First-principles data

DFT (PBE) run on anatase-type ZrO2, at 3 GPa finished: average volume per atom = 14 Å^3/atom; vs experiment: ZrO2 (P21/c) at ambient pressure: volume = 11.88 Å³/atom (diffraction)
DFT-LDA run on ordered In0.25Ga0.75N (No. 156), -0.5% biaxial strain in the (0001) plane finished: average volume per atom = 12 Å^3/atom
DFT-LDA run on CSi7 (No. 215) finished: average volume per atom = 17 Å^3/atom
SevenNet-0 (machine-learned potential) run on SnSi11 (No. 21), +1.6% biaxial strain in the (001) plane finished: average volume per atom = 17 Å^3/atom
MS2 run on wurtzite GaAs (P63mc) finished: average volume per atom = 23 Å^3/atom; vs experiment: GaAs (F-43m): volume = 22.59 Å³/atom (diffraction)
rigid-ion Morse (force field) run on TiO2 (No. 20) finished: average volume per atom = 23 Å^3/atom; vs experiment: TiO2 (P42/mnm): volume = 10.41 Å³/atom (diffraction)
MACE-MPA-0 (machine-learned potential) run on In2GaAlO6 (R3) finished: average volume per atom = 11 Å^3/atom
SevenNet-l3i5 (machine-learned potential) run on beta-Sn3N4 (P63/m) finished: average volume per atom = 17 Å^3/atom